Crystal; Symmetry; Case; experiment; Method; Remark; Result
ScGaN₂; P2/m; -; -; PET-MAD-S 1.6 (machine-learned potential); -; ΔEf -1.2 eV per atom
K5NaSb2O8; P2; -; -; MACE-MPA-0+D3(BJ) (machine-learned potential); -; "VRH shear modulus G 26.52 GPa; Young's modulus (Voigt–Reuss–Hill average) 68.88 GPa; highest zone-center phonon frequency of the computed cell 648.0 cm^-1; Voigt-Reuss-Hill Poisson ratio ν_VRH 0.298; aggregate compressional wave velocity VP 4.922 km/s; transverse acoustic velocity vT in polycrystalline form 2.638 km/s"
orthorhombic WP₂; -; -; a = 3.168, b = 11.165, c = 4.975 Å (295 K, X-ray diffraction, on the paper's own axes), density = 9.17 g/cm³ (MoP2 type); DFT-PBE; -; "lattice constant a 3.188 Å; unit cell dimension b 11.22 Å; c 5.008 Å; D_calc 9.113 g/cm³; average nearest-neighbor distance 2.282 Å; minimum nearest-neighbour distance 2.175 Å"
TaW₃S₆Te₂; P3m1; Sb_Te (next to 3 W), 12.5% Sb substitution; -; vdW-DF; doubtful; density of states within about 0.4 eV of the Fermi energy 0.338 states/eV per atom